First-principles data

crystal  space group  system  functional  volume [Å³ per atom]  measured
La2O2Te  I4/mmm  nonmagnetic calculation  r2SCAN meta-GGA  22.5  La2O2Te (I4/mmm): volume 22.13 Å³/atom (diffraction)
Pd2S3  Pmmn  -  optB86b-vdW  21.2  -
MgCu2GeTe4  I-42m  -  r2SCAN+rVV10  28.1  -
Zr5S2  C2/c  -  r2SCAN meta-GGA  19.7  -
Al5Pd2Zr  I4/mmm  -  r2SCAN meta-GGA  15.8  -
AlK3Te3  P21/c  -  r2SCAN+rVV10  36.9  -
Hf6CuN4  R-3m  -  r2SCAN meta-GGA  13.8  -
LiMgPdGa  F-43m  -  r2SCAN+rVV10  15.2  -
NbTlOI4  C2  -  r2SCAN+rVV10  32.3  -
MgPd5Hg2  Cmmm  -  r2SCAN meta-GGA  16.3  -
W4LaO12  Im-3m  -  r2SCAN+U  13.5  -
ZnCo2Ge  Fm-3m  -  r2SCAN+rVV10  11.4  -
Au7Ag6  C2/m  nonmagnetic calculation  r2SCAN+rVV10  18.1  -
La7Ir5  C2/m  -  r2SCAN meta-GGA  28.0  -
IrSc3O6  R-3  -  r2SCAN meta-GGA  11.7  -
Zn5TeSe4  I-4  -  DFT-LDA  22.6  -